First-principles data

Crystal & Space group & Method & Cell volume per atom [Å³/atom] & observed \\
\hline
ordered InSb0.5As0.5 & P-4m2, No. 115 & PBE & 33 & - \\
SnPbTe2 & P4/mmm & SevenNet-l3i5 (machine-learned potential) & 34 & - \\
9R-SZn & R3m, No. 160 & LDA & 19 & SZn (8-layer polytype, P63mc): volume 19.71 Å³/atom (diffraction) \\
AgBrCl5Cs2In & I4mm, No. 107 & MACE-MPA-0 (machine-learned potential) & 32 & - \\
L12 TiZn3 & - & PET-MAD-S 1.6 (machine-learned potential) & 15 & volume 15.20 Å³/atom (diffraction) \\
C2SiTa & P3m1, No. 156 & PBEsol & 12 & - \\
ilmenite CdO3Ti & R-3, No. 148 & MACE-MPA-0+D3(BJ) (machine-learned potential) & 12 & volume 11.85 Å³/atom (diffraction) \\
In & Cmcm, No. 63 & SevenNet-0 (machine-learned potential) & 28 & In (I4/mmm): volume 26.14 Å³/atom (diffraction) \\